Simulation summary

| formula | space group | measured | functional | remark | theoretical electronic band gap [eV] |
|---|---|---|---|---|---|
| Cu$_{3}$PSeS$_{3}$ | Pmn2$_{1}$ | band gap 2.06 eV (photoelectrochemical analysis) | hybrid DFT (HSE06) | - | 1.9 |
| CsNdZnTe$_{3}$ | Cmcm | - | hybrid DFT (HSE06) | 4f levels left out | 2.1 |
| Cs$_{4}$LaH$_{2}$S$_{2}$ | P$\bar{3}$m1 | - | DFT (r2SCAN) | - | 0.0 |
| Li2CaMg2GeTe2 | R-3m | - | hybrid DFT (HSE06) | - | 1.2 |